First-principles data

RaCd2P2 (space group P-3m1)
functional: PET-MAD-S 1.6 (machine-learned potential)
bulk modulus: 50 GPa

1T-niobium disulphide
functional: GFN1-xTB (tight binding)
bulk modulus: 80 GPa
experiment: NbS2 (3-layer polytype, R3m): bulk modulus 57 GPa (powder X-ray diffraction in a diamond anvil cell to 14 GPa)

CsRbK2Sr4Bi4 (space group I4mm)
functional: PET-OMat-S (machine-learned potential)
bulk modulus: 14 GPa

Hf3ZrMo2Si4 (space group Amm2)
functional: r2SCAN
bulk modulus: 180 GPa

SrInGaO4 (space group Imma)
functional: MACE-MPA-0 (machine-learned potential)
bulk modulus: 117 GPa

Zn2SeTe (space group I-42d)
functional: PBEsol
bulk modulus: 57 GPa

HfGeO4 (space group P21212)
functional: PBEsol
bulk modulus: 212 GPa
experiment: HfGeO4 (I41/a): bulk modulus 242 GPa

InAl5SbAs5 (space group Pm)
functional: PET-MAD-S 1.6 (machine-learned potential)
bulk modulus: 62 GPa